First-principles data

Crystal	Space group	Case	Method	Remark	Theoretical bandgap [eV]	lab value
In2GaAlSb4	P3m1	+2.4% biaxial strain in the (0001) plane, other dimensions held	HSE03	-	0.00	-
BiSbS<sub>3</sub>	-	freestanding sheet, ΔL/L<sub>0</sub> = +1.5% along the in-plane direction orthogonal to a shortest lattice vector, other dimensions clamped	HSE06@PBE	-	1.29	-
RuBiFe2O6	R3	-	PW91	doubtful	0.00	-
zirconium tin sulfide (ZrSnS<sub>4</sub>)	-	freestanding sheet, ε<sub>biax</sub> = -0.5% in plane	WC	-	0.19	-
tin silicide (SnSi<sub>2</sub>)	I4/mmm	-2.25% equibiaxial strain in (110), other strain components zero	GGA-PBE	-	0.00	-
Rb2NaAlF6	Fm-3m	on the lattice of K2NaAlF6	PBE0@PBE	-	10.82	-
barium scandium tantalum oxide (Ba<sub>2</sub>ScTaO<sub>6</sub>)	P4/mmm	in the Ba<sub>2</sub>AlTaO<sub>6</sub> lattice	LAK	-	1.60	unstrained Ba2ScTaO6 (Fm-3m): band gap = 4.66 eV (powder, diffuse reflectance)
PtHgO2	P21/c	+2% uniaxial strain along [010]	GGA-PBE	-	0.41	-